First-principles data

B7 N1 P6 [I4̄m2, tetragonal] by evGW@r2SCAN => calculated bandgap energy 1.46 eV
Ba1 In2 Te4 [I422, tetragonal] by HSE06 hybrid DFT => calculated bandgap energy 1.62 eV
Al2 Ca1 S4 [P4̄2m, tetragonal] by mTASK => calculated bandgap energy 4.71 eV [experiment: Al2 Ca1 S4 (Fddd): band gap 4.63 eV (single crystal, 300 K, optical energy gap)]
Ag1 Cd5 [P4/mmm, tetragonal] by DFT (PBEsol) => calculated bandgap energy 0.00 eV
C2 Cd1 Ge1 Ti4 [P6̄m2, hexagonal] by HSE06 hybrid DFT => calculated bandgap energy 0.00 eV
F6 In1 La1 [Fm3̄m, cubic] by DFT-LDA => calculated bandgap energy 5.94 eV
ordered Mg₀.₅Zn₀.₅O [C2/m, monoclinic], at 2.5 GPa by HSEsol => calculated bandgap energy 4.03 eV [experiment: Mg0.5Zn0.5O (alloy): band gap 4.5 eV (film, metastable solid solution)]
Rb6Te2SeS [P3] by DD-PBE0 => calculated bandgap energy 3.37 eV
Au2BrI [P-421m], at 1 GPa by DSH => calculated bandgap energy 2.88 eV
ordered In₀.₂Ga₀.₈P₀.₄As₀.₆ [R3m, rhombohedral] by r2SCAN+rVV10+SOC => calculated bandgap energy 1.00 eV
Cu2 Mg1 S2 Se2 Si1 [Fmm2, orthorhombic] by HSE06 hybrid DFT => calculated bandgap energy 2.40 eV
half-Heusler HfCoBi by N12 => calculated bandgap energy 0.90 eV
TaAlCu4 [F-43m] by r2SCAN meta-GGA => calculated bandgap energy 0.00 eV
B1 Ga1 Li2 S4 [I4̄, tetragonal] by HISS => calculated bandgap energy 4.42 eV
ordered AgGa₁.₅Al₁.₅ [R32, rhombohedral] by r2SCAN meta-GGA => calculated bandgap energy 0.00 eV
LaY2CuO6 [Pm] by HSE06 hybrid DFT => calculated bandgap energy 2.22 eV
Pd, [111] axis strained uniaxially by -0.8% by r2SCAN-L => calculated bandgap energy 0.00 eV [experiment: unstrained Pd (Fm-3m): band gap 0 eV (a metal, no gap)]
Ag2Cu2BiSb [P-4m2] by r2SCAN meta-GGA => calculated bandgap energy 0.00 eV
ScTaN2O [Ima2] by r2SCAN meta-GGA => calculated bandgap energy 1.31 eV
ordered BeZn₂S₂.₅Se₀.₅ [P3m1, trigonal] by HSE06 hybrid DFT => calculated bandgap energy 3.11 eV
BaMgSe2 [Cmcm], on the lattice of BaMgS2 by DD-RSH-CAM => calculated bandgap energy 3.03 eV
Cd2 Cs2 S4 Sr1 [C2/m, monoclinic] by PBEsol0 => calculated bandgap energy 3.51 eV
Ga1 N3 Sc2 [I4/mmm, tetragonal], +2% (001) biaxial strain by HLE16 => calculated bandgap energy 0.83 eV
ordered Sn₀.₂Ge₀.₈S₀.₄Te₀.₆ [Cm, monoclinic] by optB86b-vdW => calculated bandgap energy 0.44 eV
Cu2 Rh1 [I4/mmm, tetragonal] by HSEsol => calculated bandgap energy 0.00 eV
HfTaW2C4 [Cmmm] by HSE06 hybrid DFT => calculated bandgap energy 0.00 eV
ordered AlP₀.₅Sb₀.₅ [R3m, rhombohedral], (0001) plane strained biaxially by +2.4%, remaining dimensions unchanged by HSE06 hybrid DFT => calculated bandgap energy 0.92 eV
V6Pd2CuAu [Amm2], -3% uniaxial strain along [001] by HSE06 hybrid DFT => calculated bandgap energy 0.00 eV
Ag1 C1 N1 S1 [Pnnm, orthorhombic], +0.75% (001) biaxial strain by DD-RSH-CAM => calculated bandgap energy 4.97 eV [experiment: Ag1 C1 N1 S1 (C2/c): band gap 3.4 eV (powder, nanostructure, diffuse reflectance)]
ordered LiSn₀.₅Ge₀.₅S₂ [I4̄2m, tetragonal] by HSE06 hybrid DFT => calculated bandgap energy 2.43 eV
As1 Cl4 Sb3 Te4 [Cm, monoclinic], (001) plane strained biaxially by -3%, remaining dimensions unchanged by DD-RSH-CAM => calculated bandgap energy 1.06 eV
S2 Sn1 [P2₁, monoclinic] by DD-PBE0 => calculated bandgap energy 3.01 eV [experiment: S2 Sn1 (2H polytype, hexagonal layered, P-3m1): band gap 2.25 eV (single crystal, 300 K, FTIR optical absorption)]